Calculated properties

| crystal | symmetry | case | functional | result | experiment |
|---|---|---|---|---|---|
| Ga2Al2N3As | Cm, monoclinic | +1% biaxial strain in the (010) plane | LDA | density of states within about 0.2 eV of the Fermi energy 0.066 states/eV per atom; strain energy per atom 1.907 meV per atom; average of the two in-plane principal stresses (tension taken as positive) 2.368 GPa | - |
| Na2PtO2 | Immm, orthorhombic | +1% uniaxial strain along [001] | r²SCAN | average volume per atom 13.6 Å3/atom | unstrained Na2PtO2 (Immm): volume 13.71 Å³/atom (diffraction) |